Simulation summary

[DFT (r2SCAN)] Ca3PbSn2O9 (P-3m1): cell volume per atom = 13.7 Å3/atom
[r2SCAN+rVV10] Sr2MnWO6 (P2_1/c), biaxial ε∥ = +2.4%, (100) plane (remark: not the ground state): highest spin magnetic moment among all atomic sites = 4.335 Bohr magnetons, E_strain = 11.03 meV/atom, half-trace of the in-plane stress tensor (compression negative) = 5.676 GPa; vs experiment: unstrained Sr2MnWO6 (P21/c): ordered moment 4.54 μB (for Mn, 2.4 K, neutron powder diffraction)
[PET-OMat-S (machine-learned potential)] Co3Rh5 (P4/mmm): formation energy = 0.05 eV atom⁻¹
[optPBE-vdW] C12H4F4Br2O2 (P-1): cell volume per atom = 13.2 Å3/atom
[TM] HfMnC (P-62m): cell volume per atom = 11.0 Å3/atom
[M11-L] Cr4BC (I422), (001) biaxial strain, ε∥ = +1.6%, ε⊥ = 0: computed E_gap = 0.00 eV
[DFT (r2SCAN)] CsCl-type SrTe (Pm-3m), at p = 3 GPa: onset energy of strong light absorption (abs. coeff. 10/μm) = 2.143 eV, optical reflectivity at a wavelength of 589 nm = 28.49 %, RI at 589 nm = 3.225, imaginary refractive index (589 nm) = 0.434, RI at 193 nm = 1.697, imaginary refractive index (193 nm) = 1.910; vs experiment: SrTe (Fm-3m) at ambient pressure: refractive index 2.408 (at 589 nm)
[hybrid DFT (HSE06)] Na2ReF6 (P-3m1): computed E_gap = 3.72 eV
[PBE0@PBE] hexagonal Ge2Bi2Te5 (P-3m1), (0001) biaxial strain, ε∥ = -2.4%, ε⊥ = 0: computed E_gap = 1.18 eV
[HISS] CrFeIr2 (Pmmm), +3% biaxial strain in the (001) plane, other dimensions held: electronic density of states near the Fermi level (within about 0.2 eV) = 0.481 states/eV per atom, near-EF spin polarization = -3.07 %
[hybrid DFT (HSE06)] MoPd3 (P6_3/mmc): C33 = 394.9 GPa, C44 = 68.48 GPa, isotropic Poisson ratio (VRH) = 0.336, vL (polycrystal) = 5.399 km/s, transverse acoustic velocity vT in polycrystalline form = 2.683 km/s, Debye temperature from elastic wave velocities = 365.8 K
[SevenNet-l3i5 (machine-learned potential)] WPd4 (I4/m): C44 = 72.30 GPa, isotropic Poisson ratio (VRH) = 0.374, vL (polycrystal) = 4.532 km/s, transverse acoustic velocity vT in polycrystalline form = 2.030 km/s, Debye temperature from elastic wave velocities = 275.3 K
[DFT (r2SCAN)] Ga7N2P5 (I-4m2): onset energy of strong light absorption (abs. coeff. 10/μm) = 2.354 eV, optical reflectivity at a wavelength of 589 nm = 29.78 %, RI at 589 nm = 3.373, imaginary refractive index (589 nm) = 0.302, RI at 193 nm = 1.810, imaginary refractive index (193 nm) = 2.894
[SevenNet-l3i5 (machine-learned potential)] ZrTiNi2Si2 (P-4m2) (remark: without LO-TO splitting): ω_max(Γ) = 354 cm^-1
[rev-vdW-DF2] Cu2SnGeO6 (Pmm2): cell volume per atom = 12.3 Å3/atom
[hybrid DFT (HSE06)] ScIn3AlN5 (Imm2): computed minimum vertical band gap = 1.605 eV, directionally averaged hole effective mass (harmonic mean) = 0.757 m_e, arithmetic mean of the Voigt and Reuss shear moduli = 62.56 GPa, Young's modulus (Voigt–Reuss–Hill average) = 165.6 GPa, isotropic Poisson ratio (VRH) = 0.323, vL (polycrystal) = 6.470 km/s
[DFT (PBEsol)] Rh3Ag2Cu2 (I4mm): cell volume per atom = 13.8 Å3/atom
[rev-vdW-DF2] Ge4Sb2S7 (R-3m): cell volume per atom = 21.6 Å3/atom
[rev-vdW-DF2] TiSe2 (P6_3mc), biaxial ε∥ = -0.8%, (0001) plane: cell volume per atom = 21.7 Å3/atom; vs experiment: unstrained TiSe2 (P-3m1): volume 21.60 Å³/atom (diffraction)
[vdW-DF3-opt2] HfWSe4 (P-3m1): cell volume per atom = 22.2 Å3/atom
[RPA@r2SCAN] AlNbRu4Co2 (Pmm2): formation energy = -0.09 eV atom⁻¹
[DFT (PBEsol)] Sn4CdSe2Te3 (R3m): cell volume per atom = 28.3 Å3/atom
[DFT (PBEsol)] Ti3Nb2V2N7 (R3m), at 10 GPa: electronic density of states near the Fermi level (within about 0.4 eV) = 0.543 states/eV per atom
[hybrid DFT (HSE06)] Nb15Co (Cmmm) (remark: doubtful: it includes the strain energy of another functional's geometry): formation energy = 0.05 eV atom⁻¹